compound, space group, system, theory, remark, result, measured
hcp Dy, P63/mmc, -, optB88-vdW, -, elastic modulus C33 87.8 GPa; elastic modulus C44 23.6 GPa; elastic modulus C66 25.1 GPa, "C33 = 78.71 GPa (hexagonal, single crystal, 298 K), C44 = 24.3 GPa (single crystal), C66 = 26.4 GPa (hexagonal, single crystal, 4.2 K)"
chalcopyrite GeP2Zn, "I-42d, no. 122", -, HSEsol, without LO-TO splitting, highest optical phonon frequency at Γ 411 cm^-1, highest zone-centre phonon = 399 cm⁻¹ (optical phonon spectroscopy)
perovskite KMgF3, Pm-3m, on the r2SCAN structure, r2SCAN with independent particles and G0W0's gap, -, high-frequency dielectric constant ε_∞ 1.87, "electronic permittivity = 1.85 (single crystal, infrared reflectivity at room temperature)"
RhSi, "P21/c, no. 14", -, rVV10, -, theoretical band gap E_g 0.00 eV, -
1T-S2Sn, -, -, DFT-r2SCAN, without LO-TO splitting, highest optical phonon frequency at Γ 345 cm^-1, "highest zone-centre phonon = 339 cm⁻¹ (single crystal, room-temperature far-infrared reflectivity)"
Br2Ti, "P-3m1, no. 164", -, BLYP, it relaxed far from the starting structure, m_spin(Ti) 1.49 μB, -
Br6TeTl2, "P4/mnc, no. 128", on the r2SCAN+rVV10 structure, G0W0@r2SCAN, -, theoretical band gap E_g 3.27 eV, optical gap = 2.06 eV (optical)
CrF3, R-3c, -, DFT-PBEsol, -, lattice constant a 4.980 Å; c 13.154 Å, "a = 4.986, c = 13.214 Å (time-of-flight neutron powder diffraction)"